AlAsSeZn [No. 25] | r2SCAN | volume 22.8 Å³/atom
Tl3TaS4 [I-43m] | r2SCAN | volume 29.1 Å³/atom; vs observed: volume 28.20 Å³/atom (diffraction)
As3SeZr2 [No. 99] | PBEsol | volume 18.9 Å³/atom
BaTiN2 (barium titanium nitride) [No. 129] | r2SCAN | volume 16.0 Å³/atom
intermetallic Ir3Pt [No. 166] | vdW-DF3-opt2 | volume 14.6 Å³/atom
MgVO3 [Cmcm] | r2SCAN | volume 13.8 Å³/atom; vs observed: MgVO3 (Cmmm): volume 13.88 Å³/atom (diffraction)
OSTh [No. 129] | r2SCAN | volume 17.9 Å³/atom; vs observed: volume 17.62 Å³/atom (100 K, diffraction)
LaCuO3 [R-3c] | r2SCAN+U | volume 11.5 Å³/atom; vs observed: volume 11.54 Å³/atom (diffraction)
ScRhGe [Pnma] | r2SCAN | volume 16.6 Å³/atom
GaTiTaO6 (gallium titanium tantalum oxide) [No. 102] | r2SCANh | volume 10.6 Å³/atom
Ba2O5Se [No. 62] | HSE06+D3 | volume 15.0 Å³/atom
FeO4Sb [No. 65] | r2SCAN+U | volume 11.1 Å³/atom
AlSiS [R-3m] | r2SCAN+D4 | volume 21.4 Å³/atom
Sc5MgAl4 [P4/mmm] | r2SCAN | volume 19.9 Å³/atom
Zr3PbN (zirconium lead nitride) [No. 63] | r2SCAN | volume 18.9 Å³/atom
ordered SrGa1.5Al0.5 [No. 187] | r2SCAN | volume 26.2 Å³/atom
PdSbTe [No. 198] | r2SCAN+rVV10 | volume 23.8 Å³/atom; vs observed: volume 23.27 Å³/atom (diffraction)
YHf2B6 (yttrium hafnium boride) [No. 191] | r2SCAN | volume 10.6 Å³/atom
intermetallic Hf3Ir [No. 121], no spin | r2SCAN+rVV10 | volume 19.9 Å³/atom
Ba5ScO6 [C2/m] | r2SCAN | volume 18.8 Å³/atom
Cu4O(PO4)2 [Pnma] | r2SCAN+U | volume 11.4 Å³/atom; vs observed: Cu4O(PO4)2 (P-1): volume 11.21 Å³/atom (diffraction)
Sr2MnTaO6 (strontium manganese tantalum oxide) [No. 12] | r2SCAN+U | volume 12.5 Å³/atom
ZnFeF4 [P2/c] | r2SCAN+U | volume 11.8 Å³/atom
SSeW [No. 164] | r2SCAN+rVV10 | volume 19.6 Å³/atom
α-Hf | r2SCAN | volume 22.3 Å³/atom; vs observed: volume 22.35 Å³/atom (diffraction)
TlNb6Se8 (thallium niobium selenide) [No. 147] | r2SCAN | volume 20.8 Å³/atom
Ba2CuScO4 (barium copper scandium oxide) [No. 123] | r2SCAN+U | volume 17.0 Å³/atom
Ho2Al2Ge3 (holmium aluminum germanide) [No. 12] | r2SCAN | volume 20.9 Å³/atom
AsIn3Se2 [No. 139] | r2SCAN+rVV10 | volume 23.8 Å³/atom
Er6MnTe2 (erbium manganese telluride) [No. 189] | r2SCAN | volume 26.4 Å³/atom
intermetallic NiBe4Al [No. 216] | r2SCAN | volume 9.0 Å³/atom
intermetallic CoBe2 [No. 63] | r2SCAN | volume 8.3 Å³/atom